Calculated properties

crystal	space group	system	theory	result	lab value
aluminium antimonide	-	-	PBEsol on HSE06 bands+SOC	300 K electron mobility averaged over x, y and z 345.4 cm² V⁻¹ s⁻¹; 300 K hole mobility μ<sub>p</sub>, avg. over crystal directions 468.1 cm² V⁻¹ s⁻¹	electron mobility = 300 cm²/(V s) (295 K, Hall mobility), hole mobility = 0.04 m²/(V s) (zincblende, 298 K)
KYS<sub>2</sub>	R-3m	at 2 GPa	PBEsol on HSE06 bands+SOC	300 K electron mobility averaged over x, y and z 43.16 cm² V⁻¹ s⁻¹; electron mobility in the ab plane at room temperature 47.26 cm² V⁻¹ s⁻¹; mobility of electrons parallel to the c axis at room temperature 34.98 cm² V⁻¹ s⁻¹	-
cadmium(II) telluride	-	(001) plane strained biaxially by +1%	PBEsol on HSE06 bands+SOC	300 K electron mobility averaged over x, y and z 1294 cm² V⁻¹ s⁻¹; average electron mobility in the strained plane at room temperature 1288 cm² V⁻¹ s⁻¹; mobility of electrons along the normal to the strained plane at room temperature 1306 cm² V⁻¹ s⁻¹; 300 K hole mobility μ<sub>p</sub>, avg. over crystal directions 109.4 cm² V⁻¹ s⁻¹; average hole drift mobility in the plane of strain at room temperature 99.12 cm² V⁻¹ s⁻¹; out-of-plane hole mobility at room temperature (normal to the strain plane) 129.9 cm² V⁻¹ s⁻¹	unstrained CdTe (F-43m): electron mobility = 1050 cm²/(V s) (295 K), hole mobility = 100 cm²/(V s) (295 K)
ScInN<sub>2</sub>	P-4m2	(001) plane strained biaxially by -2%	PBEsol on HSE06 bands+SOC	300 K electron mobility averaged over x, y and z 537.9 cm² V⁻¹ s⁻¹; average electron mobility in the strained plane at room temperature 571.3 cm² V⁻¹ s⁻¹; mobility of electrons along the normal to the strained plane at room temperature 471.2 cm² V⁻¹ s⁻¹; 300 K hole mobility μ<sub>p</sub>, avg. over crystal directions 45.10 cm² V⁻¹ s⁻¹; average hole drift mobility in the plane of strain at room temperature 40.12 cm² V⁻¹ s⁻¹; out-of-plane hole mobility at room temperature (normal to the strain plane) 55.06 cm² V⁻¹ s⁻¹	-